DFT (r2SCAN) predicts that Sc₃PbS (Pnma) has a B_0 of 79 GPa.

DFT (r2SCAN) gives ScRhO₃ (Pnma) a V/N of 10.4 Å^3/atom.

r2SCANh gives CdAlBiTe (R3m) a V/N of 33.3 Å^3/atom.

r2SCAN+rVV10 gives Li₄SrP₂ (R3̄m) a κ_lat along the a axis at 300 K from the phonon Boltzmann equation in r2SCAN of 4.49 W/m-K, a lattice thermal conductivity along the b axis at 300 K (BTE, r2SCAN) of 4.49 W/m-K, a lattice contribution to the c-axis thermal conductivity at 300 K from Boltzmann transport theory at the r2SCAN level of 3.03 W/m-K, a mean free path above which phonons carry half of the heat at 300 K (Boltzmann transport, r²SCAN) of 25.8 nm, a κ_L (avg., isotopically pure, 300 K, r2SCAN-BTE) of 4.07 W/m-K and a relative weight of four-phonon processes in the scattering of heat-conducting phonons at 300 K (r2SCAN Boltzmann transport) of 6.3 %.

DFT (r2SCAN) predicts that Mg2Pd5Sb (Pbam) has a crystallographic density D_x of 9.15 g/cm^3, an energy relative to the most stable decomposition products of -56 meV per atom, a cohesive energy per atom of 3.95 eV/atom and a D(E_F) of 0.39 per eV per atom.

TASK predicts that ScAsO₃ (R3m) has a theoretical TASK band gap indirectness (E_dir − E_g) of 0.15 eV.

hybrid DFT (HSE06) predicts that Rb₃NbO₄ (Pnma) has a magnetization M of 0.00 μ_B/atom.

r2SCAN+rVV10 predicts that IrGa₂ (Fddd) has an energy width of the hyperbolic regime of 0.00 eV, a chroma √(a*² + b*²) of 10, a L* of 72, a CIELAB red–green component of 7, a b* value of 7 and a smallest principal plasma frequency ħω_p of 4.54 eV.

DFT (r2SCAN) gives Ca₂SnO₄ (Pbam) an ω_max(Γ) without LO-TO splitting of 623 1/cm, a Raman scattering efficiency of the strongest peak in the 120–400 cm⁻¹ range of 15.0 10⁻⁹ per cm and steradian, a Raman area ratio A_peak/A_total (strongest peak within 120–400 cm⁻¹ over full spectrum) of 6 % and a total Raman scattering efficiency in the 120–400 cm⁻¹ range (excluding LO modes) of 58.3 10⁻⁹ per cm and steradian.

PBEsol, with the gap widened to HSE06's gives ordered In₀.₂₅Al₀.₇₅N (Cm) an ion-clamped dielectric constant (E_g increased to the HSE06 value) of 4.6 and a static relative permittivity ε_r with the bandgap opened to match HSE06 of 8.8.

r2SCAN with the gap of HSE06, with independent particles gives Mg₂ZnSeS₂ (Cmc2₁) a film extinction coefficient at 532 nm of 0.00 and a refractive index n of the film at 532 nm of 2.22.

DFT (r2SCAN) gives NbV2C (C2/m) a charge-current spin polarization P_j (majority spin positive) of 0.00 %, a lowest plasma frequency ω_p along any direction of 3.33 eV, a largest principal value of the plasma frequency tensor of 4.25 eV, a ρλ figure of merit of 12.3 10⁻¹⁶ Ω m², a best-axis ρλ product of 9.9 10⁻¹⁶ Ω m² and a ρ × λ (worst-case axis) of 16.2 10⁻¹⁶ Ω m².

DFT (r2SCAN) predicts that Sc2Fe3Si (P63/mmc) has a V/N of 14.5 Å^3/atom.

DFT (r2SCAN) gives CsCl-type YMg a smallest principal plasma frequency ħω_p of 4.11 eV, a ratio of the second-largest to the largest principal plasma energy of 1, a solar absorption efficiency of a flat surface of 45 %, a light transmittance τ_v of a layer of thickness 200 nm under daylight illumination of 0.00 %, a −ε_1/ε_2 at 555 nm of 0.18 and a reflectance (555 nm) of 52 %.

strained cells' stresses (r2SCAN+rVV10) gives Mg3CdTe4 (P-4m2) (temperature: 600, bands: hse06, carriers: electrons, doping: 19) a longitudinal modulus used as AMSET input of 57 GPa.

DFT (r2SCAN) predicts that the (100) surface of Al2Se3 (Cc) (remark: perhaps lowered by a distortion) has a surface energy γ of 0.51 J m⁻².

DFT (r2SCAN) predicts that Sc₅O₅N (Cm) has a V/N of 11.7 Å^3/atom.

r2SCAN+rVV10 predicts that the (101) face of Cd₃Se₂S (Cc) has a surface energy γ of 0.51 J m⁻².

r2SCAN+rVV10 predicts that BaAu₅ (P6/mmm) has a V/N of 21.8 Å^3/atom. As measured, BaAu5 (P6/mmm) has a volume of 21.23 Å³/atom (diffraction).

DFT (r2SCAN) gives TmTl₇ (Fm3̄m) (remark: 4f moments left out) a magnetization M of 0.00 μ_B/atom.

the bands' velocities (r2SCAN, with PBEsol's spin-orbit correction) gives alpha-Ta an unscreened plasma frequency ω_p from the r²SCAN functional of 8.69 eV. When it is measured, the plasma energy is 6.2 eV.

r2SCAN+U predicts that ScCrSbO6 (Cc) has a ΔE_f of -2.39 eV/atom.

DFT (r2SCAN) gives NbMn₂ (P6₃/mmc) a shear modulus of 100 GPa and a Young's modulus of elasticity of 232 GPa.

DFT (r2SCAN) gives the (203) face of Mn₄FeGa₅ (P4/mmm) a surface energy γ of 1.45 J m⁻².

DFT (r2SCAN) gives Dy₃Ga₄ (Immm) a shear modulus of 53 GPa and a Young's modulus of elasticity of 130 GPa.

DFT (r2SCAN) gives NaLi2Pb3 (P6/mmm) a ΔE_f of -0.20 eV/atom.

r2SCAN+DMFT at 600 K with a fixed double counting, paramagnetic, from the conductivity under 0.5 eV predicts that Mg2MnFe3 (P63/mmc) (double counting: fixed, bands: r2scan, kelvin: 600, wavelength: 5000) has a plasma energy from the DMFT conductivity integrated up to 0.5 eV of 4.32 eV.

Boltzmann equation in r2SCAN gives Ra₃Cr₂S₆ (R3̄c) a r2SCAN BTE coherent share of κ_lat at 300 K of 11.44 % and an average frequency-normalised phonon broadening at 300 K at the r2SCAN level of 2.3 %.

HSE06 with spin-orbit coupling gives NaCdSbS₃ (C2/c) a theoretical electronic band gap of 2.19 eV.

AMSET without the carriers' screening of phonons (r2SCAN's bands fitted to HSE06's, with spin-orbit coupling) predicts that K2ZnSnTe4 (I-42m) has a p-type carrier mobility at 900 K computed with AMSET of 6 cm² V⁻¹ s⁻¹, a maximum p-type power factor at 900 K from AMSET of 11.3 μW/(cm K²), a Seebeck coefficient calculated with AMSET at 900 K and a hole concentration of 10¹⁹ cm⁻³ of 507 μV/K, a peak p-type ZT at 900 K with an assumed lattice thermal conductivity of 0.75, a second-best-axis μ_p at 900 K computed with AMSET of 5 cm² V⁻¹ s⁻¹ and a polar optical phonon scattering rate of holes in the pure crystal at 900 K of 290.1 per ps.

AMSET (on r2SCAN's bands) predicts that ZrSi₂O₆ (C2/c) has an electron mobility in the photodiode of 2.3 cm² V⁻¹ s⁻¹ and a photodiode hole mobility μ_h of 4.4 cm² V⁻¹ s⁻¹.

r2SCAN+rVV10 predicts that Ba3GeO (Pnma) has a shear modulus of 23 GPa and a Young's modulus of elasticity of 59 GPa.